Calculated properties

Experiment gives unstrained Pt2Si (I4/mmm) a volume of 15.49 Å³/atom (diffraction). We ran MACE-MPA-0 (machine-learned potential) on Pt2Si (I4/mmm) (biaxially strained by +2.4% in the (110) plane) (remark: doubtful) and found that its mean atomic volume is 16.0 A^3/atom.
Measurements on SnO2 (P42/mnm) find a volume of 11.97 Å³/atom (diffraction). We ran PBEsol on rutile SnO2 (P42/mnm) and found that its mean atomic volume is 12.2 A^3/atom.
We ran PET-OMat-S (machine-learned potential) on CsBiO3 (Pm-3m) and found that its mean atomic volume is 17.3 A^3/atom.
We ran SevenNet-l3i5 (machine-learned potential) on Ru5NiGe3Si3 (Imm2) and found that its mean atomic volume is 13.2 A^3/atom.
When L12 NbRu3 is calculated with MACE-MPA-0 (machine-learned potential), the mean atomic volume is 15.1 A^3/atom.
When HfNbN2 (P-6m2) (biaxially strained by +1% in the (0001) plane) is calculated with PBE, the mean atomic volume is 11.4 A^3/atom.
When Cu2InGaO4 (C2/m) (at p = 7.5 GPa) is calculated with PBEsol, the mean atomic volume is 11.7 A^3/atom.
In the lab, WO3 (P4/nmm) shows a volume of 13.83 Å³/atom (diffraction). We ran LAK on tetragonal WO3 (P4/nmm) and found that its mean atomic volume is 14.2 A^3/atom.
In experiments on unstrained MnB2 (P6/mmm), the volume is 7.93 Å³/atom (diffraction). When MnB2 (P6/mmm) (biaxially strained by -1.2% in the (11-20) plane) is calculated with r2SCAN (remark: not the ground state; doubtful), the mean atomic volume is 7.8 A^3/atom.
We ran r2SCAN on Sc2AlP3 (P-6m2) (at p = 5 GPa) and found that its mean atomic volume is 17.5 A^3/atom.
When zinc-blende SiGe (F-43m) is calculated with rev-vdW-DF2, the mean atomic volume is 22.0 A^3/atom.
We ran PBEsol+U on TiWO5 (Amm2) (biaxially strained by -1.2% in the (010) plane) and found that its mean atomic volume is 12.7 A^3/atom.
We ran LDA on MgHgSe2 (R3m) and found that its mean atomic volume is 26.7 A^3/atom.
We ran PET-MAD-S 1.6 (machine-learned potential) on Si2CGe (P3m1) and found that its mean atomic volume is 15.1 A^3/atom.
In the lab, unstrained H3TeCCl3 (P21/c) shows a volume of 18.84 Å³/atom (diffraction). When H3TeCCl3 (P21/c) (+1% [010] uniaxial strain) is calculated with r2SCAN+D3(BJ), the mean atomic volume is 18.5 A^3/atom.
We ran MACE-MPA-0 (machine-learned potential) on HfNb3O8 (Pmmm) and found that its mean atomic volume is 12.4 A^3/atom.
We ran LDA on VNb2GeSi5 (I4mm) (at 9 GPa) and found that its mean atomic volume is 13.4 A^3/atom.
We ran PBE on CsCuI3 (P63/mmc) and found that its mean atomic volume is 39.8 A^3/atom.
When MgHgZn2Te4 (P-4m2) (-1.5% uniaxial strain along [100]) is calculated with PET-OMat-S (machine-learned potential), the mean atomic volume is 32.3 A^3/atom.
When Ni3CuAl4 (R-3m) (biaxially strained by -2% in the (0001) plane) is calculated with SevenNet-l3i5 (machine-learned potential), the mean atomic volume is 12.0 A^3/atom.
We ran AM05 on CuZn4O5 (I-4m2) (remark: doubtful) and found that its mean atomic volume is 11.7 A^3/atom.
Measurements on unstrained Si3N4 (P31c) find a volume of 10.49 Å³/atom (diffraction). When α-Si3N4 (P31c) (-2.4% uniaxial strain along [11-20]) is calculated with GFN1-xTB (tight binding), the mean atomic volume is 11.3 A^3/atom.
When Ni3Sn2Bi2 (Cm) (+1% uniaxial strain along [100]) is calculated with SevenNet-0 (machine-learned potential), the mean atomic volume is 19.8 A^3/atom.
When TiMo (C2/m) (+2.25% [001] uniaxial strain) is calculated with EAM (force field), the mean atomic volume is 16.6 A^3/atom.